Calculated properties

With PET-OMat-S (machine-learned potential), we obtain for a neutral vacant Os site (Va<sub>Os</sub>) in OsLi<sub>4</sub>H<sub>6</sub> (space group R-3c) (44-atom cell, from the pure elements) an energy of formation of 3.71 eV.
With r2SCAN, we obtain for a neutral B vacancy in YFe2BSi (space group I4mm) (25-atom cell) a density of electronic states g(E) within roughly 0.4 eV on either side of the Fermi level of 0.547 states/eV per atom, a spin polarization around the Fermi energy of -2.11 %, a net spin magnetization integrated over the cell of 21.86 μB and a maximum spin magnetic moment on a single atom of 2.459 μB.
Calculations on Co<sub>5</sub>Fe<sub>3</sub> (space group P3m1) with PET-OMat-S (machine-learned potential) yield an E<sub>f</sub> of 0.05 eV atom⁻¹.
With AM05, we obtain for Co substituting for Fe in FeGa3 (space group P42/mnm) (1 in 8) (remark: doubtful: it includes the strain energy of another functional's geometry) a substitution energy of -0.01 eV.
Calculations on ScRh3 (space group Pm-3m) with r²SCAN+SOC yield an average volume per atom of 14.8 A^3/atom. Measurements on ScRh3 (Pm-3m) find a volume of 14.81 Å³/atom (diffraction).
With HSE06, we obtain for the (100) surface of Sr2HgAsSb (space group Cmc21) (4.6 Å film) a mean distance to the closest neighbouring atom of 2.866 Å, a slab thickness between the outermost nuclei of 3.163 Å and a minimum interatomic distance of 2.714 Å.
With r2SCAN, we obtain for SnPb<sub>3</sub>Se<sub>4</sub>(100) surface (space group I4/mmm) (9.1 Å film) an electron affinity χ of 3.62 eV.
With HSE06, we obtain for Sr<sub>4</sub>SbTe<sub>2</sub>Cl(100) surface (space group I4/mmm) (6.5 Å film) an electron affinity χ of 2.13 eV.
Calculations on ordered ZrSe<sub>0.25</sub>S<sub>1.75</sub> (space group R3m) with PBEsol yield an E<sub>f</sub> of -1.56 eV atom⁻¹.
With LDA, we obtain for a 2D sheet of CdCl<sub>2</sub> (space group R-3m) (5 layers) a CBM effective mass of 0.35 m0.
Calculations on CsGeBiBr<sub>6</sub>(11-20) surface (space group P312) (3.6 Å film) with WC (remark: doubtful: it includes the strain energy of another functional's geometry) yield a surface formation energy of 0.20 J m-2.
Calculations on a film, in (100) orientation, of ZrS (about 9 Å thick, with O for the outermost S) with TM yield a vacuum work function of 3.26 eV.
Calculations on Zn3Cd3SnGe5As12 (space group P1) with r2SCAN yield an E<sub>f</sub> of -0.19 eV atom⁻¹.
With HSE06, we obtain for CuGe<sub>2</sub>As<sub>3</sub>(010) surface (space group Imm2) (17.7 Å film) (remark: doubtful: it includes the strain energy of another functional's geometry) a surface formation energy of 0.73 J m-2.
Calculations on neutral antisite Ag on the Te sublattice (Ag<sub>Te</sub>) (site 2 of 2) in AgScTe<sub>2</sub> (space group P2/m) (32-atom cell, from the pure elements) with LDA (remark: doubtful: it includes the strain energy of another functional's geometry) yield an energy of formation of 2.29 eV.
With r2SCAN, we obtain for Ni<sub>3</sub>Pd<sub>2</sub>Co<sub>3</sub>(11-20) surface (space group R3m) (6.4 Å film) a mean distance to the closest neighbouring atom of 2.406 Å, a slab thickness between the outermost nuclei of 5.534 Å and a minimum interatomic distance of 2.282 Å.
Calculations on Heusler InPt<sub>2</sub>Sc(110) surface (4.6 Å film) with vdW-DF3-opt1 (remark: doubtful) yield a density of electronic states g(E) within roughly 0.2 eV on either side of the Fermi level of 0.554 states/eV per atom.
With PBEsol+DMFT, we obtain for NbSe<sub>2</sub> (space group P6<sub>3</sub>/mmc) a maximum long-time d-shell magnetic moment in the paramagnetic phase of 0.290 μB and a max. instantaneous d moment of 1.716 μB.
With HSE06, we obtain for neutral antisite Ge on the Te sublattice (Ge<sub>Te</sub>) in PdGeTe (space group P2<sub>1</sub>3) (24-atom cell, from the pure elements) (remark: doubtful: it includes the strain energy of another functional's geometry) an energy of formation of 1.03 eV.
With MS-B86bl, we obtain for Y5RhPd4 (space group P4/mmm) (remark: doubtful: it includes the strain energy of another functional's geometry) an E<sub>f</sub> of -0.88 eV atom⁻¹.
Calculations on ordered Zr<sub>0.2</sub>Ti<sub>0.8</sub>Fe(110) surface (space group P4/mmm) (4.2 Å film) with MACE-MPA-0 (machine-learned potential) yield a surface formation energy of 2.07 J m-2.
With r2SCAN, we obtain for FeLaBaO<sub>4</sub>(100) surface (space group I4mm) (3.8 Å film) an electron affinity χ of 2.50 eV.
With PBEsol, we obtain for substitutional Ti on the Mn site (Ti<sub>Mn</sub>) in AlFe<sub>2</sub>Mn (space group Fm-3m) (1 in 8) (remark: not the ground state) a substitution energy of -1.30 eV.
With HSE06, we obtain for CaIn2PbBr6 (space group R3) a theoretical widest DOS gap near the Fermi level E<sub>F</sub> of 3.789 eV and a theoretical occupied-unoccupied gap of 3.789 eV.
With SOGGA, we obtain for a neutral H interstitial (H<sub>i</sub>) in HfCs<sub>2</sub>BrI<sub>5</sub> (space group I4mm) (36-atom cell) (remark: doubtful) a net spin magnetization integrated over the cell of 0.997 μB.
Calculations on a neutral vacant Mo site (Va<sub>Mo</sub>) (site 2 of 2) in TaMo<sub>2</sub>VS<sub>8</sub> (space group Pmm2) (24-atom cell, from the pure elements) with LDA (remark: doubtful: it includes the strain energy of another functional's geometry) yield an energy of formation of 5.21 eV.
Calculations on ZnAgHf(11-20) surface (space group P-6m2) (6.8 Å film) with HSE06 yield a vacuum work function of 4.46 eV.
With r²SCAN+SOC, we obtain for Y<sub>5</sub>S<sub>6</sub>(010) surface (space group C2/m) (11.5 Å film) a vacuum work function of 2.74 eV.
Calculations on the (10-10) surface of Zn6S5Se (space group P31m) (11.4 Å film) with r2SCAN yield an electron affinity χ of 3.33 eV.
Calculations on substitutional P on the O site (P<sub>O</sub>) in Zn<sub>2</sub>CdMgO<sub>4</sub> (space group I-4) (1 in 16) with HSE06 (remark: doubtful) yield a theoretical widest DOS gap near the Fermi level E<sub>F</sub> of 0.246 eV, a net spin magnetization integrated over the cell of 1 μB and a maximum spin magnetic moment on a single atom of 0.386 μB.
Calculations on substitutional vanadium on the Cr site in Cr<sub>3</sub>InMg<sub>2</sub>S<sub>8</sub> (space group R-3m) (1 in 6) with PBE0-1/3 (remark: not the ground state) yield a theoretical widest DOS gap near the Fermi level E<sub>F</sub> of 3.419 eV, a theoretical occupied-unoccupied gap of 3.419 eV, a net spin magnetization integrated over the cell of 17 μB and a maximum spin magnetic moment on a single atom of 3.015 μB.
With r²SCAN+SOC, we obtain for Ga<sub>2</sub>Au<sub>2</sub>Sb(0001) surface (space group P6<sub>3</sub>/mmc) (12.8 Å film) a density of electronic states g(E) within roughly 0.2 eV on either side of the Fermi level of 0.320 states/eV per atom.